Simulation summary

PBEsol+U+V (U and V by linear response) predicts that Rb₂NiMnCl₆ [P4/mmm] (element: Ni) has a maximum local magnetic moment (PBEsol+U+V) of 4.45 Bohr magnetons.
DFT-HSE06 predicts that Ca₂Zr₅O₁₂ [P1] has a calculated E_gap of 5.45 eV.
a learned potential, which relaxed it where DFT didn't gives La₆Pd₂Bi [Immm] a MLIP-relaxed volume of 30.76 A^3/atom, a formation energy (MLIP relaxation, no DFT) of -0.566 eV per atom and an energy above the convex hull after relaxation with a machine-learned potential alone of 94 meV/atom.
r²SCAN+rVV10 predicts that Cs9Cr2P4H5 [I4/mmm] has a net magnetic moment μ of 0.00 μB/atom.
DFT-r2SCAN predicts that ScNi₂Al₃ [P4/mmm] has a density of 4.70 g/cm³, an E_compound − E_competing phases of 125 meV/atom, a cohesive energy per atom of 4.58 eV per atom and a D(EF) of 0.51 per eV per atom.
DFT-HSE06 gives Li₂SrGeSe₄ [I4̄2m] a calculated smallest direct gap of 2.22 eV.
r²SCAN+U gives MnFe₂O₂F₄ [Pbcn] a max. atomic moment of 4.24 Bohr magnetons, a Js of 0.00 T and a lowest energy among non-FM spin configurations, referenced to FM of -170 meV per magnetic atom.
DFT-r2SCAN gives Ni₂MnS₂ [P3̄m1] a heat of formation of -0.49 eV per atom.
DFT-PBE gives Sc₃W₁₅In₂ [P4/mmm] a cell volume per atom of 17.5 A^3/atom.
DFT-PBEsol gives LaYPd₆ [Fm3̄m] a cell volume per atom of 17.3 A^3/atom.
DFT-PBE predicts that Pa₂U [P6₃/mmc] has a heat of formation of 0.18 eV per atom.
DFT-HSE06 predicts that Y2Cu2O5 [Pna21] has a calculated E_gap of 3.61 eV.
DFT-r2SCAN gives Na₄PbS₄ [P4̄2₁c] a calculated E_gap of 1.77 eV.
r²SCAN+rVV10 gives barium nickel tetrafluoride [Cmc2₁] a cell volume per atom of 14.1 A^3/atom. In the lab, it shows a volume of 14.59 Å³/atom (296 K, diffraction).
r²SCAN+rVV10 gives Co2(PO4)F [I41/amd] a maximum altermagnetic spin splitting of 0.57 eV, a mean altermagnetic band splitting of 0.104 eV and a stabilization energy of the best altermagnetic state over the best non-altermagnetic state of 5.4 meV per magnetic atom.
r²SCAN+U predicts that LiMnAlO4 [Imma] has a calculated E_gap of 2.69 eV.